First-principles data

EuGaPO4 (P21/m) by DFT-r2SCAN -> ΔHf -2.4 eV atom⁻¹
KBF4 (F-43m) by DFT-HSE06 -> ΔHf -3.1 eV atom⁻¹ [lab value: KBF4 (Pnma): formation enthalpy = -1882 kJ/mol (298.15 K, National Bureau of Standards critical evaluation of thermochemical measurements)]
Li2BeTeBr2 (P3m1) by DFT-r2SCAN -> ΔHf -1.3 eV atom⁻¹
PtSiS (Pca21) by DFT-r2SCAN -> ΔHf -0.8 eV atom⁻¹
chromium(II) orthosilicate (Fddd), spin-paired calculation by r²SCAN+U -> ΔHf -1.8 eV atom⁻¹
YAu2 (P6/mmm) by DFT-PBE -> ΔHf -0.8 eV atom⁻¹ [lab value: YAu2 (I4/mmm): formation enthalpy = -253.8 kJ/mol (high-temperature direct synthesis calorimetry)]
WNi3 (Pmmn) by DFT-r2SCAN -> ΔHf -0.1 eV atom⁻¹
Na2LiAl2P3 (C2221) by DFT-r2SCAN -> ΔHf -0.7 eV atom⁻¹